DFT (r2SCAN) gives GeHfO4 (space group P-3m1) (ordering with P3m1 symmetry, 38% of pairs unlike) an electron effective mass of 0.47 m_e.
In experiments on Cr2S3 (R-3), the ordered moment is 1.82 μB (β, for Cr, 4.2 K, Cr III site). DFT (PBE) gives rhombohedral chromic sulfide (remark: not the ground state) a largest spin moment on one atom of 2.801 μB.
In the lab, ZrTiO4 (orthorhombic, Pbcn) shows a density of 5.15 g/cm³ (theoretical density from unit cell). DFT (PBE) gives zirconium titanate (space group Pc) a density of 5.014 g/cm³, a mean distance to the nearest neighbour of 1.924 Å, a lattice constant a of 4.999 Å, a lattice constant b of 5.001 Å, a lattice constant c of 5.413 Å and a β of the conventional cell of 96.33 °.
DFT (PBEsol) gives Pb2Cd2SnTe5 (space group R3m) (+1.5% biaxial strain in the (0001) plane) a volume of 30.6 Å³/atom.
revPBE gives K2SnCl6 (space group P4/mnc) (on the lattice of K2SnBr6) a calculated smallest direct gap of 2.948 eV.
As measured, unstrained CdCr2S4 (Fd-3m) has a saturation moment per atom of 0.8286 μB (single crystal, 4.5 K, SQUID magnetometry at 1 T). DFT (PBEsol) predicts that spinel cadmium thiochromite (biaxial ε∥ = +0.5%, (001) plane) has a magnetic moment of 0.86 μB/atom.
When AlSb (F-43m) is measured, the band gap is 1.6 eV. GW (G0W0@PBE) predicts that zinc-blende aluminium antimonide has a calculated band gap of 1.75 eV.
MACE-MPA-0+D3(BJ) (machine-learned potential) predicts that cubic perovskite yttrium monoaluminate has a shear modulus (Hill average) of 137.8 GPa, a Young's modulus (Hill average) of 337.0 GPa and an energy relative to the R-3c structure of 89.65 meV/atom.
DFT (PBE) gives In3GaN2As2 (space group P3m1) a density of states within about 0.2 eV of the Fermi level of 0.112 states/eV per atom.
DFT (PBEsol) gives Pd3IrPt2Ge3 (space group Pm) (biaxial ε∥ = -1.5%, (010) plane) a density of states within about 0.2 eV of the Fermi level of 0.320 states/eV per atom and a mean in-plane stress, positive in tension of -2.901 GPa.
DFT (r2SCAN) predicts that Zr4O7Te (space group Pmm2) (remark: doubtful: it includes the strain energy of another functional's geometry) has a formation energy of -3.25 eV/atom.
DFT (PBEsol) gives Sb4Al2N3As3 (space group P3m1) a calculated band gap of 0.00 eV.
hybrid DFT (HSE06) gives a 2D sheet of SnSc2Se2Te2 a calculated smallest direct gap of 0.910 eV.
DFT (PBE) gives MnCoPd3Ni3 (space group P-4m2) (-2% biaxial strain in the (001) plane) a volume of 12.8 Å³/atom.
DFT (PBE) gives Sr5Cr2C6 (space group R-3m) a largest spin moment on one atom of 3.000 μB.
PET-OMat-S (machine-learned potential) predicts that Ge3Si (space group P-4m2) (-1.5% [100] uniaxial strain) (remark: without LO-TO splitting) has a highest zone-center phonon of 387 cm-1.